| compound | symmetry | case | lab value | theory | remark | result |
|---|---|---|---|---|---|---|
| BP | P63/mmc, #194 | ε_biax = +0.75% in the (0001) plane | BP (F-43m): smallest direct gap = 4.25 eV (film, photo- and electroreflectance) | B1WC | - | calculated direct gap Eg,dir 1.490 eV |
| FeCoGa | I4mm, #107 | - | - | RPA@PBEsol | doubtful: it includes the strain energy of another functional's geometry | E_f -0.13 eV per atom |
| Fe3CoPtNi7 | Pmmm, #47 | ε_biax = +0.5% in the (001) plane | - | DFT-r2SCAN | - | DOS within ~0.4 eV of EF 0.565 states/eV per atom; spin polarisation near the Fermi level -50.57 %; largest atomic spin magnetic moment 3.143 μ_B |
| CO2 | P42/mnm | at 3 GPa | - | r²SCAN+D3(BJ) | - | lowest q = 0 optical phonon frequency ν_opt (minus sign if imaginary) 138.6 cm-1 |
| C6H8N10O10 | P-1 | +1% biaxial strain in the (001) plane | unstrained C6H8N10O10 (P-1): volume = 10.11 Å³/atom (173 K, diffraction) | PET-OMAD-S+D3(BJ) (machine-learned potential) | - | volume 10.0 Å3/atom |
| HgS | R3m | - | HgS (F-43m): volume = 25.05 Å³/atom (diffraction) | Stillinger-Weber (force field) | - | volume 25.1 Å3/atom |
| C6H18SSi2 | C2/c, #15 | under 6 GPa pressure | - | HSE06+D3 | doubtful | harmonic average of the effective mass of holes over crystal directions 2.823 m_e |
| Ta2MoSi2C5 | P3m1, #156 | P3m1 ordering, 0% unlike pairs | - | DFT-PBEsol | - | DOS within ~0.4 eV of EF 0.367 states/eV per atom; energy measured from that of the P3m1 ordering with an unlike-pair fraction of 43% -93.24 meV/atom |
| C14H18Br2N2Pd | P-1, #2 | - | a = 7.746, b = 7.879, c = 7.913 Å (single crystal, 100 K, single-crystal X-ray diffraction, on the paper's own axes) | r²SCAN+D3(BJ) | - | a-axis lattice constant 7.536 Å; length of lattice vector b 7.826 Å; c-axis lattice parameter 7.871 Å; calculated density 2.147 g/cc; mean nearest-neighbour (NN) spacing 1.230 Å; min. C–1NN distance 1.082 Å |
| WOBr4 | I4, #79 | ε_biax = -0.75% in the (001) plane | unstrained WOBr4 (I4): a = 8.96, c = 3.93 Å | r²SCAN+rVV10 | - | a-axis lattice constant 8.981 Å; c-axis lattice parameter 3.847 Å; calculated density 5.561 g/cc; mean nearest-neighbour (NN) spacing 2.230 Å; min. Br–1NN distance 2.459 Å; longest center-to-vertex distance in the Br coordination polyhedron 2.459 Å |
| Mn2PtNi9 | P4/mmm | - | - | DFT-PBEsol | - | calculated density 10.40 g/cc; mean nearest-neighbour (NN) spacing 2.480 Å; a-axis lattice constant 3.544 Å; c-axis lattice parameter 10.59 Å; average distance from the Mn site to its 12 nearest neighbors 2.486 Å |
| RuN3O3Br | P63mc | - | - | HISS | - | calculated direct gap Eg,dir 2.570 eV |